DFT results

With PET-OMAD-S (machine-learned potential), we obtain for Zn₃SiO₅ (P4/nmm) (-1% equibiaxial strain in (001)) an atomic volume of 10.4 Å3/atom.
Calculations on ordered Si₀.₅Ge₀.₅ (Pmna) with DFT (r2SCAN) yield an atomic volume of 21.5 Å3/atom.
Calculations on hexagonal FeTe (P63/mmc) with PET-OMat-S (machine-learned potential) yield a lowest Γ-point phonon frequency excluding acoustic modes (imaginary reported as negative) of 85.83 cm^-1.
With PBE+D3(BJ), we obtain for Sn₂VS₃Se₃ (P3m1) a ΔH_f of -0.50 eV/atom.
As measured, CdS (F-43m) has a highest zone-centre phonon of 246 cm⁻¹ (film, 4.1 nm, 100 K, in situ resonant Raman). Calculations on wurtzite cadmium sulfide (+1% equibiaxial strain in (10-10)) with vdW-DF-cx (remark: without LO-TO splitting) yield a maximum zone-center phonon frequency (no LO-TO splitting) of 291 cm^-1.
With DFT-PBEsol, we obtain for ordered Ga₀.₅Al₀.₅P (Cm) a smallest first-neighbour distance of gallium of 2.357 Å and a distance from Ga to its farthest first-shell neighbor of 2.361 Å.
Calculations on VLi₂O₃ (Cc) (spins antiparallel between neighbouring (001) planes) with r²SCANh yield a calculated bandgap energy of 2.10 eV.
Calculations on TaNb4P5 (R-3m) with DFT-PBE yield a theoretical density of 7.219 g/cc, an average nearest-neighbor distance of 2.526 Å, a unit cell dimension a of 3.585 Å, a unit-cell parameter c of 43.87 Å and an average distance from the P site to its 6 nearest neighbors of 2.534 Å.
Experimentally, VTaO5 (Pnma) at ambient pressure has a volume of 16.19 Å³/atom (diffraction). Calculations on VTaO₅ (Pm) (under 1.5 GPa) with DFT-PBEsol yield an atomic volume of 12.1 Å3/atom.
Experimentally, unstrained Ba2SnO4 (I4/mmm) has a volume of 16.17 Å³/atom (diffraction). Calculations on Ruddlesden-Popper Ba2SnO4 (I4/mmm) (-1.5% biaxial strain in the (001) plane) with rigid-ion Morse (force field) yield an atomic volume of 16.0 Å3/atom.
Calculations on GeSi₂ (P-3m1) (+2% equibiaxial strain in (0001)) with DFT-PBE (remark: without LO-TO splitting) yield a maximum zone-center phonon frequency (no LO-TO splitting) of 475 cm^-1.
With DFT-PBE, we obtain for AlCu₂Ag₂ (R3m) ([0001] axis strained uniaxially by +3.6%) an E_strain of 6.806 meV per atom and a stress along the uniaxial loading direction (positive for tension) of 4.033 GPa.
Calculations on BaNbPt4 (F-43m) (on the lattice of BaZrPt4) with DFT-PBEsol yield a D(E) averaged from about 0.2 eV below to about 0.2 eV above E_F of 1.198 states/eV per atom.
Calculations on AuInO (Cmme) (under 6 GPa) with DFT-PBEsol yield a D(E) averaged from about 0.2 eV below to about 0.2 eV above E_F of 0.122 states/eV per atom.
Calculations on SnTiSr₂O₆ (I4/m) ([001] axis strained uniaxially by -0.8%) with DFT-PBEsol yield an E_strain of 0.686 meV per atom and a stress along the uniaxial loading direction (positive for tension) of -2.082 GPa.
With MACE-MPA-0 (machine-learned potential), we obtain for Ga₂Zn₃O₆ (R3m) a ΔH_f of -1.74 eV/atom.
Calculations on AlCu₂Pt (P2/m) with DFT-PBEsol yield a D(E) averaged from about 0.2 eV below to about 0.2 eV above E_F of 0.332 states/eV per atom and a mean Fermi velocity ⟨v_F⟩ of 6.616 10⁵ m/s.
With MACE-MPA-0 (machine-learned potential), we obtain for InYB₂N₄ (Cm) a lowest Γ-point phonon frequency excluding acoustic modes (imaginary reported as negative) of 60.77 cm^-1.
In the lab, AgF (phase not stated) shows a band gap of 2.8 eV (single crystal, indirect). Calculations on CsCl-type silver fluoride with SCAN yield a calculated bandgap energy of 0.00 eV.
Calculations on TaZrHf₂Si₄ (Pmmm) (under 12 GPa) with rSCAN yield a D(E) averaged from about 0.2 eV below to about 0.2 eV above E_F of 0.447 states/eV per atom.
Calculations on CsCl-type InPd with rev-vdW-DF2 yield a D(E) averaged from about 0.2 eV below to about 0.2 eV above E_F of 0.402 states/eV per atom and a mean Fermi velocity ⟨v_F⟩ of 9.296 10⁵ m/s.
With MACE-MPA-0 (machine-learned potential), we obtain for ordered Ge₀.₇₅Si₀.₂₅ (P3m1) (+1.2% equibiaxial strain in (0001)) an atomic volume of 23.1 Å3/atom.
With SevenNet-l3i5 (machine-learned potential), we obtain for Ni₂RuPtSi₄ (Pm) a bulk elastic modulus of 172 GPa.
In the lab, unstrained CdSe (hexagonal, P63mc) shows a band gap of 1.7 eV. Calculations on wurtzite CdSe (P63mc) (+1.5% shear strain between [11-20] and [1-100]) with DFT (LDA) yield a calculated bandgap energy of 0.44 eV.
Calculations on AuLiSb (P4₂/mmc) with DFT-PBEsol yield a calculated bandgap energy of 0.00 eV.
Calculations on In₂BaSbP (P6₃mc) with HSE06+D3(BJ) (remark: doubtful: the step to a band edge, which was taken from another method's bands, may not hold here) yield a calculated bandgap energy of 0.34 eV.
Calculations on CoFe₃ (Pm-3m) with MACE-MPA-0 (machine-learned potential) yield an atomic volume of 11.8 Å3/atom.
With DFT (r2SCAN), we obtain for Pt₂S₂SeTe (P3m1) (remark: doubtful: it includes the strain energy of another functional's geometry) a ΔH_f of 0.08 eV/atom.
Calculations on Na2LiCr6O13 (C2/m) with DFT (r2SCAN) yield a magnetic moment per atom of 0.59 μB/atom.
With PBE+D3(BJ), we obtain for PtZrS₄ (P2/c) a theoretical density of 5.708 g/cc and an average nearest-neighbor distance of 2.440 Å.
With HSEsol, we obtain for a two-dimensional (2D) nanosheet of CrPCl (+3% in-plane uniaxial strain perpendicular to the shortest lattice vector) (remark: doubtful) an electron affinity (EA) of 5.31 eV.
Calculations on Mn₂PtRu (F-43m) (keeping the FePtMn₂ lattice) with AM05 (remark: doubtful) yield a D(E) averaged from about 0.2 eV below to about 0.2 eV above E_F of 1.445 states/eV per atom, a mean Fermi velocity ⟨v_F⟩ of 2.479 10⁵ m/s, a spin polarisation in the vicinity of the Fermi level of 5.93 % and a largest on-site spin moment of 2.494 Bohr magnetons.